Simulation summary

compound, space group, case, functional, remark, result, experimental value
Be4ThN4, I4/mcm, -, SCAN, -, calculated Eg^dir 2.59 eV; calculated fundamental gap including spin–orbit effects 2.56 eV, -
Al2Ni3Sc, #164, (01-12) facet, the study of adsorption in HSE06+D4 (starting from r2SCAN's structures), -, energy of adsorption of hydrogen from D4-corrected HSE06 -1.09 eV; energy of adsorption of nitrogen from D4-corrected HSE06 -2.02 eV; hydrogen adsorption energy minus nitrogen adsorption energy using HSE06 with the D4 dispersion correction 0.93 eV, -
GdAs23Te12Se24, #8, -, r2SCAN+rVV10, the magnetic order is undecided, net magnetization 0.1 μB/atom, -
Sr5La2Pd17, P-3m1, neutral Pd vacancy, DFT (r2SCAN), -, change in total supercell magnetisation on introducing a vacancy 0.00 Bohr magnetons, -
Bi12Ir4Ba, #204, (1 1 0) facet, r2SCAN+rVV10, -, γ_surf 0.9 J m-2, -
RhMnLu2O6, #2, -, hybrid DFT (HSE06), -, mean atomic volume 11 Å^3/atom, -
CdZn2Sn3N6, I-4, -, r2SCAN+rVV10, -, net magnetization 0.0 μB/atom, -
TiHgTeO6, #146, -, DFT (r2SCAN), -, shear modulus 86 GPa; E 217 GPa, -
ZnAg2SiO4, #7, -, DFT (r2SCAN), -, shear modulus 18 GPa; E 51 GPa, -
Pa4Tl11LiF32, #38, -, PBE0, -, ΔHf -3.0 eV per atom, -
Pd5ZnAl5, P3m1, -, DFT (r2SCAN), -, crystal density 7.39 g/cm³; energy above the convex hull of competing phases 62 meV atom⁻¹; cohesive energy 4.41 eV per atom; DOS at EF 0.37 per eV per atom, -
CdTe, #58, -, r2SCAN+rVV10, -, mean atomic volume 34 Å^3/atom, CdTe (F-43m): volume 34.01 Å³/atom (diffraction)